Calculated properties

According to PET-MAD-S 1.6 (machine-learned potential), CaPd2Zn2 (I4/mmm, No. 139) has a c44 of 24.20 GPa, a VRH Poisson's ratio of 0.377, a polycrystalline longitudinal sound velocity of 3.986 km/s, a polycrystalline transverse sound velocity of 1.773 km/s and a Debye temperature from elastic wave velocities of 224.2 K.
At the PET-OMAD-S (machine-learned potential) level, Cd3BeS3Te (R3m, No. 160) shows a c44 of 18.80 GPa, a VRH Poisson's ratio of 0.341, a polycrystalline longitudinal sound velocity of 4.181 km/s, a polycrystalline transverse sound velocity of 2.054 km/s and a Debye temperature from elastic wave velocities of 239.1 K.
At the PET-MAD-S 1.6 (machine-learned potential) level, CsScSeTe (R3m, No. 160) shows a c44 of 16.73 GPa, a VRH Poisson's ratio of 0.272, a polycrystalline longitudinal sound velocity of 3.504 km/s, a polycrystalline transverse sound velocity of 1.962 km/s and a Debye temperature from elastic wave velocities of 203.6 K.
According to SevenNet-l3i5 (machine-learned potential), RbCsZn2As2 (P-3m1, No. 164) has a c44 of 8.94 GPa, a VRH Poisson's ratio of 0.231, a polycrystalline longitudinal sound velocity of 3.083 km/s, a polycrystalline transverse sound velocity of 1.825 km/s and a Debye temperature from elastic wave velocities of 191.5 K.
At the PET-OMat-S (machine-learned potential) level, Au5Al (P-62m, No. 189) shows a c44 of 9.77 GPa and a VRH Poisson's ratio of 0.478.
At the SevenNet-l3i5 (machine-learned potential) level, PdIn2 (P4/mmm) shows a c44 of 2.55 GPa, a VRH Poisson's ratio of 0.432, a polycrystalline longitudinal sound velocity of 2.993 km/s, a polycrystalline transverse sound velocity of 1.037 km/s and a Debye temperature from elastic wave velocities of 124.8 K.
According to MACE-MPA-0 (machine-learned potential), DyPtSi3 (I4mm, No. 107) has a c44 of 57.81 GPa, a VRH Poisson's ratio of 0.340, a polycrystalline longitudinal sound velocity of 4.843 km/s, a polycrystalline transverse sound velocity of 2.383 km/s and a Debye temperature from elastic wave velocities of 306.6 K.
At the MACE-MPA-0 (machine-learned potential) level, Mg2ScNi3 (P4/mmm, No. 123) shows a c44 of 52.27 GPa, a VRH Poisson's ratio of 0.300, a polycrystalline longitudinal sound velocity of 5.329 km/s, a polycrystalline transverse sound velocity of 2.850 km/s and a Debye temperature from elastic wave velocities of 386.5 K.
According to DFT-HSE06, Cu7Co (Fm-3m, No. 225) (remark: not the ground state) has a c44 of 81.72 GPa, a maximum local spin moment of 2.050 Bohr magnetons, a VRH Poisson's ratio of 0.306, a polycrystalline longitudinal sound velocity of 4.847 km/s, a polycrystalline transverse sound velocity of 2.563 km/s and a Debye temperature from elastic wave velocities of 371.4 K.
At the DFT-PBEsol level, Zr2CrAu (Fm-3m, No. 225) shows a c44 of 43.72 GPa, a VRH Poisson's ratio of 0.390, a polycrystalline longitudinal sound velocity of 4.499 km/s, a polycrystalline transverse sound velocity of 1.913 km/s and a Debye temperature from elastic wave velocities of 246.6 K.
At the SevenNet-l3i5 (machine-learned potential) level, Fe2Ni3Pt (P4/mmm, No. 123) shows a c44 of 105.0 GPa, a VRH Poisson's ratio of 0.355, a polycrystalline longitudinal sound velocity of 5.526 km/s, a polycrystalline transverse sound velocity of 2.617 km/s and a Debye temperature from elastic wave velocities of 382.7 K.
At the SevenNet-l3i5 (machine-learned potential) level, Cd3Zn4Se7 (R3m, No. 160) shows a c44 of 14.42 GPa, a VRH Poisson's ratio of 0.346, a polycrystalline longitudinal sound velocity of 3.732 km/s, a polycrystalline transverse sound velocity of 1.811 km/s and a Debye temperature from elastic wave velocities of 203.9 K.
According to PET-MAD-S 1.6 (machine-learned potential), MoNb2Si2 (P4/mbm) has a c44 of 111.5 GPa, a VRH Poisson's ratio of 0.265, a polycrystalline longitudinal sound velocity of 6.620 km/s, a polycrystalline transverse sound velocity of 3.742 km/s and a Debye temperature from elastic wave velocities of 498.8 K.
According to DFT-PBEsol, KHI2 (R-3m, No. 166) has a c44 of 0.97 GPa.
At the SevenNet-l3i5 (machine-learned potential) level, Ta2Co3Cu (R-3m) shows a c44 of 48.97 GPa, a VRH Poisson's ratio of 0.371, a polycrystalline longitudinal sound velocity of 5.032 km/s, a polycrystalline transverse sound velocity of 2.279 km/s and a Debye temperature from elastic wave velocities of 325.5 K.
At the DFT-HSE06 level, IrNiCuAl (F-43m, No. 216) shows a c44 of 122.7 GPa and a VRH Poisson's ratio of 0.341.
As measured, CuInTe2 (I-42d) has a longitudinal speed of sound of 3.52 km/s (at room temperature, by ultrasonic pulse-echo, on a polycrystal), a transverse speed of sound of 1.853 km/s (polycrystal, 295 K, ultrasonic pulse-echo) and a Debye temperature of 195 K (calorimetric, specific heat). As measured, CuInTe2 (I-42d) has a Poisson's ratio of 0.313. According to PET-OMAD-S (machine-learned potential), CuAu-ordered CuInTe2 (P-4m2) has a c44 of 25.38 GPa, a VRH Poisson's ratio of 0.339, a polycrystalline longitudinal sound velocity of 3.443 km/s, a polycrystalline transverse sound velocity of 1.698 km/s and a Debye temperature from elastic wave velocities of 183.2 K.
Measurements on TiNbCN (alloy, Fm-3m) find a Poisson's ratio of 0.22 (sound velocity). At the PET-OMAD-S (machine-learned potential) level, TiNbCN (P4/mmm, No. 123) shows a c44 of 121.8 GPa, a VRH Poisson's ratio of 0.261, a polycrystalline longitudinal sound velocity of 8.530 km/s, a polycrystalline transverse sound velocity of 4.849 km/s and a Debye temperature from elastic wave velocities of 738.5 K.
According to PET-OMat-S (machine-learned potential), TaRu2Co (P4/mmm) has a c44 of 156.4 GPa, a VRH Poisson's ratio of 0.306, a polycrystalline longitudinal sound velocity of 5.433 km/s, a polycrystalline transverse sound velocity of 2.872 km/s and a Debye temperature from elastic wave velocities of 397.4 K.
At the PET-OMAD-S (machine-learned potential) level, Ir3Pb2Al (P4/mmm, No. 123) shows a c44 of 7.31 GPa and a VRH Poisson's ratio of 0.423.
At the PET-OMAD-S (machine-learned potential) level, CaZnBi (I4/mmm, No. 139) shows a c44 of 1.63 GPa and a VRH Poisson's ratio of 0.413.
According to PET-MAD-S 1.6 (machine-learned potential), Mg2YPd3 (P4/mmm, No. 123) has a c44 of 36.85 GPa, a VRH Poisson's ratio of 0.334, a polycrystalline longitudinal sound velocity of 4.180 km/s, a polycrystalline transverse sound velocity of 2.089 km/s and a Debye temperature from elastic wave velocities of 267.3 K.
According to PET-MAD-S 1.6 (machine-learned potential), BaGeP (P-6m2) has a c44 of 30.88 GPa and a VRH Poisson's ratio of 0.386.
According to PET-OMAD-S (machine-learned potential), MoRh5 (P-62m, No. 189) has a c44 of 123.0 GPa, a VRH Poisson's ratio of 0.306, a polycrystalline longitudinal sound velocity of 6.218 km/s, a polycrystalline transverse sound velocity of 3.289 km/s and a Debye temperature from elastic wave velocities of 457.9 K.
At the PET-OMat-S (machine-learned potential) level, VPd2Zn (P4/mmm, No. 123) shows a c44 of 88.75 GPa, a VRH Poisson's ratio of 0.317, a polycrystalline longitudinal sound velocity of 5.179 km/s, a polycrystalline transverse sound velocity of 2.681 km/s and a Debye temperature from elastic wave velocities of 367.9 K.
At the MACE-MPA-0 (machine-learned potential) level, AgLa2Y (P4mm) shows a c44 of 22.90 GPa, a VRH Poisson's ratio of 0.281, a polycrystalline longitudinal sound velocity of 3.008 km/s, a polycrystalline transverse sound velocity of 1.661 km/s and a Debye temperature from elastic wave velocities of 176.1 K.
According to PET-OMAD-S (machine-learned potential), Mg2ScPd3 (P4/mmm, No. 123) has a c44 of 52.54 GPa and a VRH Poisson's ratio of 0.370.
At the PET-OMAD-S+D3(BJ) (machine-learned potential) level, SrMgPCl (P3m1, No. 156) shows a c44 of 13.74 GPa, a VRH Poisson's ratio of 0.308, a polycrystalline longitudinal sound velocity of 5.115 km/s, a polycrystalline transverse sound velocity of 2.692 km/s and a Debye temperature from elastic wave velocities of 305.8 K.
At the PET-OMAD-S (machine-learned potential) level, In3Ga2AsSb4 (R3m) shows a c44 of 19.30 GPa, a VRH Poisson's ratio of 0.289, an empirically estimated Vickers hardness of 3.279 GPa, a polycrystalline longitudinal sound velocity of 3.605 km/s, a polycrystalline transverse sound velocity of 1.964 km/s and a Debye temperature from elastic wave velocities of 208.0 K.
According to PET-OMat-S (machine-learned potential), Ca2LaS3 (P-3m1) has a c44 of 49.76 GPa, a VRH Poisson's ratio of 0.237, a polycrystalline longitudinal sound velocity of 5.618 km/s, a polycrystalline transverse sound velocity of 3.298 km/s and a Debye temperature from elastic wave velocities of 377.3 K.
At the GFN1-xTB (tight binding) level, Pb4CdTe5 (I4/m, No. 87) shows a c44 of 12.34 GPa, a VRH Poisson's ratio of 0.312, a polycrystalline longitudinal sound velocity of 3.666 km/s, a polycrystalline transverse sound velocity of 1.916 km/s and a Debye temperature from elastic wave velocities of 205.4 K.
At the PET-OMAD-S (machine-learned potential) level, AgV2Ga4 (I4/mmm, No. 139) (remark: doubtful: the cell is unstable against strain in DFT) shows a c44 of 47.49 GPa and a VRH Poisson's ratio of 0.373.